Simulation summary

HgSe in P3221 by hybrid DFT (HSE06) => calculated bandgap energy 2.03 eV [measured: HgSe (F-43m): band gap = 0.0 eV (zero-gap material)]
Ti₃Pd₂PtGe₂Si in Amm2, uniaxial strain ∥ [001]: +2% by DFT (PBEsol) => density of electronic states g(E) within roughly 0.2 eV on either side of the Fermi level 0.519 states/eV per atom, ΔE vs. the undeformed cell 3.368 meV per atom, σ_uniaxial (tensile > 0) 3.603 GPa
Mg₂Ni₂Si₃ in C2/m, uniaxial strain ∥ [100]: +2% by hybrid DFT (HSE06) => calculated bandgap energy 0.00 eV
Pd₃TaTeSe₇ in Pm, lattice parameters set to Pt₃TaTeSe₇ values by rVV10 => density of electronic states g(E) within roughly 0.4 eV on either side of the Fermi level 0.469 states/eV per atom
Lu₂OS₂ in P2₁/c, external pressure of 2.5 GPa by hybrid DFT (HSE06) => calculated min. direct gap 3.862 eV
Na₆AsPS₈ in Pm, uniaxial strain ∥ [001]: +2% by DFT (r2SCAN) => ΔE vs. the undeformed cell 0.664 meV per atom, σ_uniaxial (tensile > 0) 0.364 GPa
IrRh₂Fe₃Pt₂ in Fmmm, lattice parameters set to IrRh₂Fe₃Co₂ values by DFT (PBEsol) => average distance from each atom to its closest neighbor 2.557 Å, mean Pt-site bond distance (CN = 12) 2.570 Å
In₄B₂P₅Sb in P3m1 by DFT (PBEsol) => volume per atom 21.7 Å³ per atom
BaNiS₃ in P6₃/mmc by DFT (r2SCAN) => density of electronic states g(E) within roughly 0.2 eV on either side of the Fermi level 0.136 states/eV per atom
Sn₃TeS₃Se₂ in P3m1, lattice parameters set to Pt₃TeS₃Se₂ values by rev-vdW-DF2 => density of electronic states g(E) within roughly 0.2 eV on either side of the Fermi level 0.337 states/eV per atom
KAlS₂ in C2 by PET-MAD-S 1.6 (machine-learned potential) (remark: without LO-TO splitting) => highest-frequency Γ mode without LO–TO splitting 535 cm^-1
CoMoSe₄ in P2/c by PET-OMat-S (machine-learned potential) => volume per atom 18.7 Å³ per atom
C16H24Cl4CuN2 in C2 by HSE06+D3 => lattice parameter along the a axis 10.37 Å, unit cell dimension b 7.173 Å, c 13.68 Å, crystallographic density Dx 1.473 g/cc, average distance from each atom to its closest neighbor 1.207 Å, interaxial angle β in the conventional cell 95.24 ° [measured: a = 10.542, b = 7.244, c = 13.903 Å (single crystal, 293 K, single-crystal X-ray diffraction, on the paper's own axes)]
CoFeBi₂O₈ in Cmmm by SevenNet-l3i5 (machine-learned potential) (remark: without LO-TO splitting) => highest-frequency Γ mode without LO–TO splitting 609 cm^-1
MnCo2PtNi4 in P4/mmm by SevenNet-0 (machine-learned potential) => second-order elastic constant C44 88.25 GPa, ν (Hill average) 0.366, polycrystalline longitudinal sound velocity 5.293 km s⁻¹, transverse wave speed cT in a polycrystalline solid 2.436 km s⁻¹, Debye characteristic temperature from elastic data 359.1 K
CsIBr₆ in C2/m by TM (remark: doubtful) => electron effective mass m* 0.33 m₀
OsBi₆O₁₂ in R3̄ by optPBE-vdW => volume per atom 15.5 Å³ per atom
YZr₂Co₄Zn in R3̄m by DFT (LDA) => net spin moment 0.11 Bohr magnetons per atom
La₂CuSi₂ in C2/m by DFT (PBEsol) => mean Cu-site bond distance (CN = 3) 2.401 Å
Sc₃Hf₂N₄ in R3̄m, uniaxially strained by +1% along [0001], zero transverse strain by DFT (PBEsol) => density of electronic states g(E) within roughly 0.2 eV on either side of the Fermi level 0.321 states/eV per atom, ΔE vs. the undeformed cell 1.248 meV per atom, σ_uniaxial (tensile > 0) 3.005 GPa
NbV2CrN4 in Cmmm by MACE-MPA-0 (machine-learned potential) => volume per atom 9.2 Å³ per atom
Co2PtNi3 in R-3m by EAM (force field) => volume per atom 11.3 Å³ per atom
MnSe in P3̄m1, -1% equibiaxial strain in (0001) by rev-vdW-DF2 => strong optical absorption onset E_onset at 10 μm⁻¹ 1.286 eV, reflectance (589 nm) 33.81 %, 589 nm refractive index 3.326, k (589 nm) 1.176, 193 nm refractive index 1.755, k (193 nm) 1.521 [measured: unstrained MnSe (Fm-3m): refractive index = 3.12 (at 589 nm)]
Al₃PtCu in R3m, external pressure of 2.5 GPa by DFT (PBEsol) => volume per atom 14.3 Å³ per atom